hcp gold; DFT-PBE; unit cell dimension a: 2.909 Å; unit-cell parameter c: 4.904 Å; vs experiment: a = 2.9, c = 4.88 Å (diffraction)
tetragonal Ba2 O6 Sn1 Zr1 in P4/mmm, chlorine substituting for oxygen (ClO) (next to 1 Sn and 1 Zr), substituted fraction x = 1/24; DFT-PBEsol (remark: doubtful); total spin magnetic moment of the cell: 0.169 Bohr magnetons; highest spin magnetic moment among all atomic sites: 0.008 Bohr magnetons